Simulation summary

Calculations on zinc-blende SiSn with r2SCAN meta-GGA yield a density ρ of 4.474 g cm⁻³, an average nearest-neighbor distance ⟨dNN⟩ of 2.606 Å, a cell length a of 6.018 Å and a minimum distance from Sn to any other atom of 2.606 Å.
Calculations on KLaTi2O6 (Pmm2) with DFT (PBEsol) yield a density ρ of 5.208 g cm⁻³, an average nearest-neighbor distance ⟨dNN⟩ of 2.086 Å, a cell length a of 3.886 Å, a b-axis length of 7.804 Å, a c of 3.887 Å and an average nearest-neighbor distance at the 8-coordinate La site of 2.638 Å.
Experimentally, LaVO3 (Pm-3m) has a = 3.91 Å (diffraction). With DFT (PBEsol), we obtain for LaVO3 (Pm-3m) (remark: not the ground state) a density ρ of 6.970 g cm⁻³, an average nearest-neighbor distance ⟨dNN⟩ of 2.080 Å, a cell length a of 3.841 Å and an average nearest-neighbor distance at the 12-coordinate La site of 2.716 Å.
With DFT (PBE), we obtain for RhAgCd2 (Fm-3m) a density ρ of 10.09 g cm⁻³, an average nearest-neighbor distance ⟨dNN⟩ of 2.856 Å, a cell length a of 6.595 Å and an average nearest-neighbor distance at the 8-coordinate Rh site of 2.856 Å.